- brookite (TiO2): DFT-PBEsol cell volume per atom 10.7 Å³/atom; vs experiment: volume 10.72 Å³/atom (diffraction)
- wurtzite MgSe (P6_3mc, no. 186): DFT-PBEsol cell volume per atom 26.1 Å³/atom
- Na2NiCoAs2 (P-4m2, no. 115), biaxially strained by -2.25% in the (110) plane, cell otherwise fixed: PET-OMat-S (machine-learned potential) strain energy per atom 6.040 meV per atom, mean biaxial stress (tension positive) -2.572 GPa
- Sn3S5Se (P3m1, no. 156), under uniaxial strain of -1.5% in the [0001] direction: PBE+D3(BJ) average electron effective mass 0.35 m₀
- B1 RbCl, at a pressure of 1.5 GPa: DFT (r2SCAN) a 6.451 Å, density 2.991 g cm⁻³, average nearest-neighbor distance 3.226 Å, minimum first-shell coordination distance d_min of Cl 3.226 Å, longest Cl–neighbour distance in the first coordination sphere 3.226 Å, volume change -7.082 %; vs experiment: RbCl (NaCl type, Fm-3m) at ambient pressure: a = 6.53 Å; RbCl (cubic, Fm-3m) at ambient pressure: density 2.8 g/cm³ (given as specific gravity)
- TaPtSe4 (P2/m): DFT (LDA) mean density of states in a window of roughly ±0.2 eV centred on EF 0.563 states/eV per atom
- Sn2GeSiO8 (Cmm2): PBEsol+D3(BJ) average electron effective mass 0.23 m₀
- Hg2BiCl (R3m, no. 160), at a pressure of 1.5 GPa: PBE+D4 cell volume per atom 29.9 Å³/atom